1. BaRh<sub>2</sub>SnAs (I4mm), substitutional Sb impurity at the As site, site fraction 1/5: optB88-vdW (remark: doubtful: it includes the strain energy of another functional's geometry) substitution energy 0.87 eV
2. TaNb<sub>2</sub>W<sub>5</sub> (I4/mmm), neutral Nb monovacancy, supercell size: 32 atoms, reference: pure elements: PET-MAD-S 1.6 (machine-learned potential) defect formation energy 4.59 eV
3. CaCu<sub>4</sub>In<sub>8</sub> (C2/m), neutral Ca on the In site (10-fold site), supercell of 26 atoms: r2SCAN mean outward NN displacement Δr around the defect 0.049 Å, largest host-atom relaxation distance 0.211 Å
4. Pd9AgSn2 (P4/mmm): HSE12s density of states N(E) averaged over approximately E<sub>F</sub> ± 0.4 eV 0.490 states/eV per atom
5. Ba2ScPd4Sn3 (P-4m2), neutral Pd vacancy (site 3 of 3), 30-atom cell: r2SCAN mean outward NN displacement Δr around the defect 0.101 Å, largest host-atom relaxation distance 0.441 Å
6. SrAu<sub>6</sub>Ga<sub>2</sub> (C2/m), neutral Au on the Sr site, supercell of 36 atoms: v2-sregTM density of states N(E) averaged over approximately E<sub>F</sub> ± 0.4 eV 0.344 states/eV per atom
7. HfSi<sub>2</sub>, thin film exposing the (0001) face, ~11 Å thick, outermost Hf replaced by Nb: HSE06 work function 3.98 eV
8. SiC<sub>3</sub>N<sub>4</sub> (Pm): HSE06 cell volume per atom 7.4 Å³ per atom
9. Y<sub>2</sub>Co<sub>3</sub>Ge (P6<sub>3</sub>/mmc): PET-OMat-S (machine-learned potential) (remark: without LO-TO splitting) top zone-centre optical mode 226 1/cm
10. Al<sub>2</sub>S<sub>2</sub>ClBr (Cm), substitutional N impurity at the S site (site 2 of 2), site fraction 1/12: r2SCAN+D3(BJ) lattice parameter a 13.68 Å, b-axis lattice constant 3.641 Å, cell length c 6.629 Å, ⟨d<sub>NN</sub>⟩ (dopant site, 3-fold coordination) 1.898 Å, volume change per atom -1.780 %
11. K2Sn3Te5 (C2/m): PBEsol lowest Γ-point phonon frequency excluding acoustic modes (imaginary reported as negative) 13.66 1/cm
12. NdRh2Ge2 (I4/mmm), (100) surface, 6.2 Å film: PBEsol work function 4.00 eV
13. MnAl<sub>2</sub>Ge, thin film exposing the (001) face, thickness t ≈ 8 Å (ordered-cell indices), Ga substitution at the outermost Al sites: HSE06 density of states N(E) averaged over approximately E<sub>F</sub> ± 0.2 eV 0.383 states/eV per atom, spin polarisation near the Fermi level -29.40 %, max. atomic spin moment m<sub>s</sub> 3.367 μB
14. CuCo<sub>2</sub>Ge<sub>2</sub> (P2/c), substitutional Ni impurity at the Co site (11-fold site), site fraction 1/12: r2SCAN+rVV10 density of states N(E) averaged over approximately E<sub>F</sub> ± 0.4 eV 0.454 states/eV per atom, spin polarisation near the Fermi level -6.06 %, M<sub>tot</sub> per cell 5.092 μB, max. atomic spin moment m<sub>s</sub> 0.816 μB
15. CdHg<sub>3</sub>Se<sub>2</sub>Te<sub>2</sub> (R3m), (11-20) face, 11.2 Å thick film: r2SCAN specific surface energy 0.17 J/m²
16. orthorhombic BaTiO<sub>3</sub>, substitutional Mo impurity at the Ti site, site fraction 1/8: r2SCAN calculated max. energy gap near E<sub>F</sub> 1.591 eV, calculated HOMO-LUMO gap 0.000 eV [expt.: undoped BaTiO3 (tetragonal, P4mm): band gap 3.2 eV (approximate)]
17. MgGaAlSe<sub>2</sub>S<sub>2</sub> (C2): PBEsol G<sub>Hill</sub> 20.56 GPa, E<sub>VRH</sub> 52.45 GPa, highest zone-center phonon frequency of the computed cell 433.8 1/cm, Poisson's ratio (Voigt–Reuss–Hill average) 0.275, speed of sound (longitudinal, polycrystalline) 4.353 km s⁻¹, transverse sound velocity v<sub>t</sub> of the polycrystalline aggregate 2.424 km s⁻¹
18. AlSiP<sub>3</sub> (Pnma), substitutional As impurity at the P site (2-fold site), site fraction 1/24: HSE06 calculated max. energy gap near E<sub>F</sub> 0.823 eV, calculated HOMO-LUMO gap 0.823 eV
19. GeBi<sub>4</sub>Te<sub>7</sub> (P-3m1), substitutional P impurity at the Te site (site 3 of 4), site fraction 1/21: HSE06 (remark: doubtful: it includes the strain energy of another functional's geometry) substitution energy 1.63 eV
20. GaTe (R-3m): LDA cell volume per atom 29.3 Å³ per atom [expt.: GaTe (C2/m): volume 29.94 Å³/atom (diffraction)]
21. Ba<sub>2</sub>FeBiO<sub>6</sub> (Fm-3m), (1 1 0) face, 5.8 Å thick film: PBEsol (remark: not the ground state) electron affinity χ 4.16 eV
22. Sr<sub>5</sub>Ag<sub>2</sub>In (Fmmm): r2SCAN+SOC density of states N(E) averaged over approximately E<sub>F</sub> ± 0.4 eV 0.730 states/eV per atom
23. Hf<sub>4</sub>VN<sub>4</sub> (I4/m), (1 0 0) face, 3.4 Å thick film: r2SCAN+SOC work function 2.76 eV
24. Ba3TaSn2O9 (P4/mmm): mBEEF density of states N(E) averaged over approximately E<sub>F</sub> ± 0.4 eV 0.106 states/eV per atom